First-principles data

* MoPt2 (Immm), -2% uniaxial strain along [010]: OFR2 mean atomic volume 15 Å³ per atom; vs measured: unstrained MoPt2 (Immm): volume 15.06 Å³/atom (diffraction)
* YPdSi2 (R-3m): DFT-PBEsol mean atomic volume 18 Å³ per atom
* Cu2Ga3 (P-3m1): DFT-PBEsol mean atomic volume 15 Å³ per atom
* LaAgGa6 (P4/mmm): HSE03 mean atomic volume 20 Å³ per atom
* KNaLiVSe4 (I-4): DFT-r2SCAN mean atomic volume 27 Å³ per atom
* Cu2O (cuprous oxide) (Pn-3m), +0.75% uniaxial strain along [111]: LDA+U mean atomic volume 12 Å³ per atom; vs measured: unstrained Cu2O (Pn-3m): volume 12.97 Å³/atom (diffraction)
* CsMg4PAs2 (P4/mmm), at 3 GPa: MACE-MPA-0 (machine-learned potential) mean atomic volume 24 Å³ per atom
* CrRh5 (Cmmm): DFT-r2SCAN mean atomic volume 14 Å³ per atom